Simulation summary

At the r²SCAN level, Mn4Ni3Pd (Im-3m) shows a total magnetic moment per atom of 0.1 μB per atom.
At the LDA level, a sheet of TiPO3 (remark: doubtful) shows a total magnetic moment per atom of 0.2 μB per atom.
According to r²SCAN, FeScBa2O5 (Imma) has a total magnetic moment per atom of 0.0 μB per atom.
At the PBE+U level, double perovskite MoNiBa2O6 shows a total magnetic moment per atom of 0.0 μB per atom.
According to r²SCAN, Al2CoCu (Fm-3m) (on the lattice of IrCoAl2) has a total magnetic moment per atom of 0.2 μB per atom.
According to GGA-PBE, Mn3MgLi2O8 (R-3m) (-0.8% biaxial strain in the (0001) plane) has a total magnetic moment per atom of 0.6 μB per atom. As measured, Mn3MgLi2O8 (P4332) has a net moment of 0.643 μB/atom (roughly, at 1.8 K, by magnetisation measurements, on a polycrystal).
At the GGA-PBEsol level, TaFePb2O6 (Pmm2) (+1% biaxial strain in the (010) plane) (remark: not the ground state) shows a total magnetic moment per atom of 0.4 μB per atom.
According to TPSS, RbCuAlN2 (P-4m2) has a total magnetic moment per atom of 0.2 μB per atom.
According to GGA-PBEsol, VNb4N5 (I4/mmm) (+3% biaxial strain in the (100) plane, other dimensions held) has a total magnetic moment per atom of 0.1 μB per atom.
According to PBE+U, LiMn2F6 (P321) has a total magnetic moment per atom of 1.0 μB per atom.
At the PBE+U level, GaMnLiF6 (P321) shows a total magnetic moment per atom of 0.6 μB per atom.
At the GGA-PBE level, V6GaSi (Pm-3) (+3% biaxial strain in the (001) plane, other dimensions held) shows a total magnetic moment per atom of 0.0 μB per atom.